Calculated properties

At the LDA level, face-centered cubic tin shows a volume of 26.0 Å³/atom. As measured, Sn (I41/amd) has a volume of 27.06 Å³/atom (298 K, diffraction). According to PBEsol, the point defect Ge<sub>Ga</sub> (site 3 of 3) in ordered In<sub>0.5</sub>Ga<sub>1.5</sub>O<sub>3</sub> (space group R3, #146) (1 in 12) has a theoretical largest energy gap near the Fermi level of 1.833 eV and a theoretical HOMO-LUMO energy gap ΔE<sub>HL</sub> of 0.000 eV. In the lab, In0.5Ga1.5O3 (alloy) shows a band gap of 4.55 eV (film). According to WC, a (001) slab of rock-salt scandium mononitride (4.5 Å film) has a specific surface energy of 1.33 J m⁻². At the HSE06@PBE level, a two-dimensional (2D) nanosheet of gold monobromide (space group P4<sub>2</sub>/ncm, #138) (1 layer) shows a theoretical lowest direct band-gap energy E<sub>dir</sub> of 2.877 eV. At the SevenNet-0+D3(BJ) (machine-learned potential) level, ordered Zr<sub>0.5</sub>Ti<sub>0.5</sub>O<sub>2</sub> (space group P2/c, #13) shows a formation enthalpy of -3.21 eV per atom. When ZrTiO4 (Pbcn) is measured, the formation enthalpy is -2024.1 kJ/mol (298 K). At the LAK level, the (110) surface of zinc-blende InP (space group F-43m) (10.5 Å film) shows a theoretical lowest direct band-gap energy E<sub>dir</sub> of 1.672 eV. Measurements on bulk InP (sphalerite, F-43m) find a band gap of 1.35 eV (at Γ). According to PBEsol, the point defect Vac<sub>O</sub>[0] (next to 1 Cu and 3 Ga) in ordered CuIn<sub>0.5</sub>Ga<sub>0.5</sub>O<sub>2</sub> (space group P-3m1, #164) (32-atom cell, from the pure elements) has an energy of formation of 4.33 eV. At the r2SCAN level, ordered In<sub>0.75</sub>Ga<sub>0.25</sub>N (space group Pm, #6) shows a theoretical largest energy gap near the Fermi level of 0.459 eV and a theoretical HOMO-LUMO energy gap ΔE<sub>HL</sub> of 0.459 eV.